Computed values

## Ba2MnB2O6(0 1 0) (C2/m, No. 12), 8.0 Å film
r2SCAN results
remark: not the ground state
largest local magnetic moment (spin contribution): 4.359 μ_B

## Hf2TiCu4Si4 (C2/m, No. 12), neutral Cu(Si) center (next to 6 Cu, 2 Hf and 1 Ti), 33-atom cell, from the pure elements
HSE06 results
remark: doubtful: it includes the strain energy of another functional's geometry
ΔEf: 0.88 eV

## HfSnS3Se (Imm2, No. 44)
PBEsol results
polycrystalline shear modulus in the Voigt-Reuss-Hill approximation: 22.80 GPa
VRH Young's modulus: 57.03 GPa
Poisson's ratio (Voigt–Reuss–Hill average): 0.251
polycrystalline longitudinal sound velocity: 3.526 km s⁻¹
S-wave velocity of the polycrystalline material: 2.034 km s⁻¹
Debye temperature (elastic): 234.0 K

## PdN2O6, neutral v(O) center (site 1 of 3) in a sheet, 36-atom cell, from the pure elements
HSE06 results
ΔEf: 0.73 eV

## Ta2NbGa2(1 0 0) (P4/mbm, No. 127), 13.7 Å film
PBEsol results
WF: 4.46 eV

## Ta2CrS6 (P-31m, No. 162)
r2SCAN results
magnetic moment: 0.22 μB per atom

## Hf2Nb16C15 (P1, No. 1), close pair
WC results
remark: doubtful: it includes the strain energy of another functional's geometry
pair binding energy (negative = bound): 0.140 eV

## PNO (P32, No. 145), C(N) center, 16.7% C
PBEsol+D3(BJ) results
total spin magnetic moment of the cell: 1 μ_B
largest local magnetic moment (spin contribution): 0.695 μ_B

## Cs2AuBr7(1 0 0) (I4/mmm, No. 139), 15.9 Å film
sX-LDA results
electron affinity (EA): 5.47 eV

## Cs2CdGeTe4(1 0 0) (I-42m, No. 121), 18.0 Å film
WC results
VBM depth below vacuum: 5.06 eV

## CoAsS(0 1 0) (Pmn21, No. 31), 4.5 Å film
HISS results
remark: doubtful: this k-mesh is coarse for a metal
WF: 4.85 eV

## Sc8C4Sb2AsP (Imm2)
PET-OMat-S (machine-learned potential) results
formation energy per atom: -0.82 eV atom⁻¹

## RbLi2BiCl6 (R-3), (11-20) surface, 6.6 Å film
LDA results
remark: doubtful: the cells may differ in a second way, such as a distortion that only some of them made, so their differences needn't come from the stated change
VBM depth below vacuum: 7.25 eV

## Nb4InC2P (P-6m2, No. 187), Cl(P) center, 1 in 4
rVV10 results
N(E) within ~0.4 eV of EF: 0.453 states/eV per atom

## CsTiO6I(11-20) (P312, No. 149), 7.8 Å film
r2SCAN+D3(BJ) results
electron affinity (EA): 5.29 eV

## Ba3Ga4Si2 (C2/m, No. 12), neutral v(Ga) center (next to 1 Ga and 2 Si), 27-atom cell
r2SCAN results
N(E) within ~0.4 eV of EF: 0.468 states/eV per atom

## 4H hexagonal Ag, Bi(Ag) center (site 1 of 2), 1 in 48
PBEsol results
N(E) within ~0.4 eV of EF: 0.270 states/eV per atom

## Nb5WCN5 (Cm, No. 8), neutral v(N) center (site 2 of 5), 36-atom cell
r2SCAN results
average displacement of first-nearest-neighbor atoms away from the defect site: 0.009 Å
maximum atomic displacement in the host lattice: 0.035 Å

## Ca2ZnNAs (P21/m, No. 11)
r2SCAN results
conduction-band effective mass: 0.72 m₀

## L12 ZrPt3 (Pm-3m), (111) surface, 6.9 Å film
vdW-DF-cx results
N(E) within ~0.2 eV of EF: 0.654 states/eV per atom

## MgPt2AlGa (Fmm2)
PET-MAD-S 1.6 (machine-learned potential) results
cell volume per atom: 16.7 Å³ per atom

## SrCr2As2 (I4/mmm, No. 139)
PBEsol results
remark: not the ground state
unit-cell parameter a: 3.967 Å
unit-cell parameter c: 12.13 Å
expt.: a = 3.918, c = 13.05 Å

## Hf3SnSSe7 (P3m1, No. 156), neutral Sn(Hf) center (site 3 of 3), 36-atom cell
HSE06+D3(BJ) results
computed maximum gap around the Fermi energy: 0.707 eV
computed E_LUMO − E_HOMO: 0.707 eV

## MoMnCo6 (Amm2, No. 38)
r2SCAN results
remark: doubtful
computed band gap: 0.00 eV

## Hf2VC3(0 0 1) (I4/mmm, No. 139), 13.3 Å film
PBEsol results
specific surface energy: 1.75 J/m2

## MgBi2O6 (P42/mnm), Zn substituting for Bi, 1 in 8
PBEsol+U results
remark: doubtful: the moment doesn't fit the electron count, so bands are partly filled on this k-mesh
total spin magnetic moment of the cell: 2.782 μ_B
largest local magnetic moment (spin contribution): 0.412 μ_B

## Ti2ZrMoC4(11-20) (R3m, No. 160), 4.7 Å film
r2SCAN results
WF: 3.95 eV

## γ-InSe, Ni(In) center (site 2 of 2), 1 in 14
LDA results
largest local magnetic moment (spin contribution): 0.660 μ_B

## MgMnBi2S4Br2 (C2/m, No. 12), neutral Br(S) center (3-fold site), 30-atom cell
PBEsol results
remark: not the ground state
total spin magnetic moment of the cell: 14.01 μ_B
largest local magnetic moment (spin contribution): 4.131 μ_B

## LaPtAs(1 1 0) (I41md, No. 109), 8.9 Å film
r2SCAN results
nearest-neighbor distance averaged over all atoms: 2.650 Å
distance between the top and bottom atomic planes of the slab: 7.558 Å
shortest nearest-neighbor distance: 2.440 Å

## MoIr2Al(1 1 0) (P4/mmm, No. 123), 6.0 Å film
r2SCAN results
computed band gap: 0.00 eV

## CaY2Cu2Al7 (C2/m), neutral C interstitial, 36-atom cell, from the pure elements
HSE06 results
remark: doubtful: it includes the strain energy of another functional's geometry
ΔEf: 1.75 eV